Experiment gives MgSe (zinc blende, F-43m) a band gap of 4.05 eV (300 K). an optimally tuned hybrid with spin-orbit coupling predicts that rock-salt MgSe [Fm-3m] has a calculated band gap of 3.18 eV. DD-r²SCANH with spin-orbit coupling gives orthorhombic RbCuSe₄ [P2₁2₁2₁] a calculated band gap of 1.90 eV. HSE06 hybrid DFT predicts that Ag2ZnSiTe4 [Pmn21] has a calculated band gap of 1.08 eV. HSE06 hybrid DFT gives SiB8O8F12 [P1] a calculated band gap of 10.46 eV. HSE06 hybrid DFT predicts that Li3Nd3Te2O12 [Ia-3d] (remark: 4f levels left out) has a calculated band gap of 5.31 eV. HSE06+D3 gives hexagonal ordered In₀.₅Ga₀.₅Se₀.₅S₀.₅ [P6₃mc] a calculated band gap of 1.73 eV. HSE06 hybrid DFT predicts that orthorhombic ZnGa₂Ge₂O₈ [Cmce] has a calculated band gap of 3.64 eV. HSE06 hybrid DFT gives monoclinic PbSn₂GeTe₄ [Cm] a calculated band gap of 0.70 eV. DD-RSH-CAM with spin-orbit coupling gives monoclinic TiSn₄S₆ [Cc] a calculated band gap of 2.27 eV. r2SCAN meta-GGA gives LuYFe4 [F-43m] a calculated band gap of 0.00 eV. HSE06 hybrid DFT predicts that tetragonal AgZn₂InTe₄ [I4̄2m] has a calculated band gap of 1.53 eV. DD-r²SCANH with spin-orbit coupling predicts that monoclinic RaSiO₃ [C2/c] has a calculated band gap of 7.74 eV. HSE06 hybrid DFT gives tetragonal SiS₂ [P4₂/nmc] a calculated band gap of 2.72 eV. HSE06 hybrid DFT predicts that Si5C2N4 [Cm] has a calculated band gap of 3.87 eV. HSE06 hybrid DFT predicts that rhombohedral YInS₂ [R3̄m] has a calculated band gap of 1.54 eV. HSE06 hybrid DFT predicts that tetragonal CuGaSnTe₄ [I4̄] has a calculated band gap of 1.05 eV. r²SCAN+U predicts that triclinic Mn₂TiO₆ [P1] has a calculated band gap of 1.53 eV. When GeO2 (rutile, P42/mnm) is measured, the band gap is 4.68 eV (10 K, optical absorption). HSE06 hybrid DFT predicts that pyrite-type GeO₂ has a calculated band gap of 3.06 eV. HSE06 hybrid DFT predicts that orthorhombic Bi₂Th₂O₆Se [Pnnm] has a calculated band gap of 1.24 eV. r2SCAN meta-GGA predicts that tetragonal ReTcO₆ [P4/mmm] has a calculated band gap of 0.00 eV. r²SCAN+U predicts that Li5Cu(PO4)2 [Pm] has a calculated band gap of 3.38 eV. G0W0 with spin-orbit coupling gives hexagonal LaNb₃O₆ [P6₃22] a calculated band gap of 2.19 eV. r2SCAN meta-GGA predicts that orthorhombic La₃PS₂ [Immm] has a calculated band gap of 0.00 eV. HSE06 hybrid DFT gives AgAuO3 [C2] a calculated band gap of 1.80 eV.